DFT results

| Compound | Space group | Case | Method | Calculated band-gap energy [eV] | measured |
|---|---|---|---|---|---|
| potassium pentafluorotellurate | Pbcm | - | HSE06 | 6.88 | - |
| Li3Mg2TaO6 | C2/m | - | r2SCAN | 4.87 | - |
| Hg3SiO5 | P2_1/m | - | HSE06 | 1.86 | - |
| pirquitasite (silver zinc tin sulfide) | I-4 | - | DD-RSH-CAM with spin-orbit coupling | 2.11 | - |
| Sr2TaSbO6 | R3 | - | HSE06 | 4.02 | - |
| MgHg2 | I4/mmm | - | PBE | 0.00 | band gap 0 eV (tI6 (MoSi2), a metal, no gap) |
| CsKZrO3 | C2/m | - | r²SCAN+rVV10 | 3.69 | - |
| chalcopyrite CuBSe2 | - | - | HSE06 | 2.37 | - |
| t-sodium thiophosphate | - | - | HSE06 | 3.38 | band gap 4.05 eV (powder, UV-vis diffuse reflectance) |
| CsTa3SnSb4 | P6/mmm | - | r²SCAN+rVV10 | 0.00 | - |
| calcium pyrovanadate | C2/m | - | HSE06 | 4.78 | Ca2V2O7 (P-1): band gap 2.67 eV (powder, UV-visible absorption edge) |
| Cd2P3Cl | C2/c | - | r²SCAN+rVV10 | 1.46 | band gap 1.87 eV (powder) |
| anhydrite (calcium sulfate) | - | - | r2SCAN | 6.92 | - |
| CsSn2Br4Cl | I4/mcm | - | HSE06 | 3.43 | - |
| Cd2SbO2(PO4) | Cmc2_1 | - | HSE06 | 3.85 | - |
| indium oxyfluoride | Fddd | - | HSE06 | 3.52 | - |
| defect chalcopyrite cadmium gallium telluride | - | - | HSE06 | 2.01 | - |
| YLF (YLF) | - | - | r2SCAN | 8.92 | band gap 10.48 eV |
| LaPdSi2 | Cmcm | - | PBE | 0.00 | - |
| KLuCdTe3 | Cmcm | - | r²SCAN+rVV10 | 1.79 | - |
| pretulite (scandium phosphate) | - | - | HSE06 | 6.70 | optical gap 7.5 eV (powder, exciton peak in VUV luminescence excitation spectrum) |
| tin monosulfide | P2_13 | - | r2SCAN | 1.95 | SnS (orthorhombic distorted rocksalt): band gap 1.1 eV |
| LaRhGe | Pmmn | - | HSE06 | 0.00 | - |
| BiSbS3 | Pnma | - | HSE06 | 1.90 | - |
| Li2EuS2 | P-3m1 | - | r2SCAN | 0.26 | - |
| Pd3Te2 | R32 | - | r2SCAN | 0.00 | - |
| Np2Cu4As5 | I4/mmm | - | r2SCAN | 0.00 | - |
| Ba2RhTaO6 | Fm-3m | - | HSE06 | 3.05 | - |
| strontium disulfide | I4/mcm | start: r²SCAN | GW (G0W0 from r²SCAN) | 3.13 | SrS2 (C2/c): band gap 2.47 eV (nanostructure, diffuse reflectance) |
| Rb2NaNO4 | P21/m | - | HSE06 | 5.81 | - |
| scheelite-type bismuth arsenate | - | - | HSE06 | 4.37 | - |
| CaAl6 | P4_2/mnm | - | r2SCAN | 0.00 | - |